Simulation summary

MACE-MPA-0 (machine-learned potential) gives the (110) surface of HgZnSe2 (I-42d) (10.4 Å film) a surface energy γ of 0.21 J m-2. HSE06 hybrid DFT gives a neutral Ta-on-Nb antisite in Ta2NbSb (P42/mmc) (32-atom cell, from the pure elements) (remark: doubtful: it includes the strain energy of another functional's geometry) a formation enthalpy of 0.26 eV. r²SCAN+SOC gives a (10-10)-oriented surface of hexagonal Zn₂CuY₃Mg₃ (#189) (6.4 Å film) (remark: doubtful: it includes the strain energy of another functional's geometry) a surface energy γ of 1.29 J m-2. r2SCAN meta-GGA gives Ag substituting for Ti (site 2 of 4) in Ti5NbC3 (C2/m) (1 in 20) an average DOS within approximately ±0.4 eV of the Fermi level of 0.588 states/eV per atom. mBEEF predicts that the point defect Ni_Pb in rocksalt lead selenide (1 in 16) has a total spin moment per cell of 2 μB and a maximum local spin moment of 1.426 μB. HSE06 hybrid DFT predicts that a 2D sheet of rhombohedral MnCa₂I₆ (#148) (1 layer) has an IP of 7.05 eV. r2SCAN meta-GGA predicts that a neutral Mg-on-Bi antisite in Mg6AuBi2 (P-62m) (27-atom cell, from the pure elements) has a formation enthalpy of 1.77 eV. DFT (PBEsol) predicts that the point defect Sb_Sn in orthorhombic HgSn₂PbTe₄ (#47) (1 in 8) has an average DOS within approximately ±0.4 eV of the Fermi level of 0.304 states/eV per atom. HSE06 hybrid DFT predicts that the point defect Te_I (next to 1 Bi, 4 I, 4 O and 4 Y) in a sheet of BiYO₂I₂ (1 in 8) (remark: doubtful: the run may have ended in a false, metastable or unconverged electronic or spin state) has a calculated largest E_g near the Fermi energy of 1.736 eV and a calculated energy gap between occupied and unoccupied states of 0.000 eV. HSE06 hybrid DFT predicts that orthorhombic B₇N₄P₃ (#44) (remark: doubtful: it includes the strain energy of another functional's geometry) has a formation energy from the elements of -0.47 eV per atom. MS-B86bl predicts that tetragonal Zr₈Si (#139) has a calculated bandgap energy of 0.00 eV. PET-OMAD-S (machine-learned potential) gives the point defect Sn_In (site 2 of 3) in monoclinic In₆Cu₆La (#12) (1 in 12) a substitution energy of -0.07 eV. DFT (PBEsol) gives tetragonal CuTiSb (#139) a K_0 of 122 GPa. MACE-MPA-0 (machine-learned potential) gives tetragonal PdHf₄ (#139) (remark: without LO-TO splitting) a highest Γ-point phonon frequency of 143 1/cm. DFT-LDA gives orthorhombic CdPb₂S₃ (#44) a m_h* (harmonic average over directions) of 0.529 m_e. r2SCAN meta-GGA gives the point defect Sb_As in monoclinic Be₂Si₂P₃As (#5) (1 in 6) a substitution energy of 1.13 eV. r²SCAN+rVV10 gives tetragonal AlCuNi₂ (#139) an average DOS within approximately ±0.2 eV of the Fermi level of 0.306 states/eV per atom and an average Fermi velocity of 7.067 10⁵ m/s. rVV10 predicts that the neutral point defect V_S (site 3 of 5) in trigonal MoW₂S₅Te (#156) (36-atom cell) (remark: doubtful) has a total spin moment per cell of 0.112 μB and a maximum local spin moment of 0.027 μB. r2SCAN meta-GGA gives a (1 1 0)-oriented surface of tetragonal magnesium acetylide (#136) (5.5 Å film) an IP of 6.56 eV. r2SCAN meta-GGA gives a (0 0 1)-oriented surface of monoclinic iron(II) niobate (#12) (11.9 Å film) a maximum local spin moment of 3.444 μB. MACE-MPA-0 (machine-learned potential) gives the point defect Mo_Nb (site 1 of 3) in trigonal WNb₃Si₂C₆ (#156) (1 in 9) a substitution energy of 0.62 eV. r²SCAN+D3(BJ) predicts that a (1 0 0)-oriented surface of tetragonal AlZn₇ (#139) (3.9 Å film) has a calculated bandgap energy of 0.00 eV. HSE12s gives Zr3Ti3GeSi2 (P31m) an average DOS within approximately ±0.4 eV of the Fermi level of 0.511 states/eV per atom. r2SCAN meta-GGA gives a (1 1 0)-oriented surface of tetragonal Cu₄Si (#87) (7.9 Å film) a mean nearest-neighbour distance of 2.402 Å, a slab thickness d between the centres of the outermost atoms of 6.717 Å and a shortest interatomic distance d_min of 2.356 Å. HSE06 hybrid DFT predicts that the point defect B_O in tetragonal BiLa₂O₂ (#139) (1 in 10) has an average DOS within approximately ±0.4 eV of the Fermi level of 0.150 states/eV per atom. r2SCAN meta-GGA gives the point defect Br_Se (site 1 of 6) in a sheet of Mo₄WS₄Se₆ (1 in 12) (remark: doubtful) an IP of 4.70 eV. r2SCAN meta-GGA predicts that the neutral point defect V_Ta in hexagonal TaZr₅C₂N₄ (#187) (48-atom cell) has an avg. 1NN radial relaxation around the defect (+ outward, − inward) of 0.148 Å and a largest displacement of a host atom of 0.155 Å. r2SCAN meta-GGA gives Mg2CdO3 (Cc) a formation energy from the elements of -2.27 eV per atom. r2SCAN meta-GGA gives monoclinic Ni₂Cu₄SiGeO₁₀ (#8) an average nearest-neighbor distance around Si (CN = 4) of 1.643 Å and an average nearest-neighbor distance around Ge (CN = 4) of 1.759 Å. PET-OMAD-S+D3(BJ) (machine-learned potential) predicts that wurtzite aluminum antimonide (#186) has a Hill shear modulus of 27.51 GPa, a Hill Young's modulus E_H of 70.66 GPa, an elastic constant C11 of 94.77 GPa, an elastic constant C12 of 39.69 GPa, an elastic constant C13 of 29.59 GPa and an elastic constant C33 of 103.9 GPa. When AlSb (F-43m) is measured, the shear modulus is 31.9 GPa. When AlSb (zincblende, F-43m) is measured, the Young's modulus is 79.4 GPa (isotropic polycrystal average). r2SCAN meta-GGA gives the point defect Ir_Co (next to 9 Co and 3 Cu) in trigonal Cu₄Ni₃Co₃ (#156) (16.7% Ir) a lattice constant a of 2.518 Å, a unit-cell parameter c of 20.45 Å, a doped-site bond distance d_avg, averaged over the 12 nearest neighbours of 2.578 Å and a volume change per atom of 2.903 %. HSE06 hybrid DFT predicts that cubic HgBe₃S₄ (#215) has a cell volume per atom of 16.9 Å³/atom.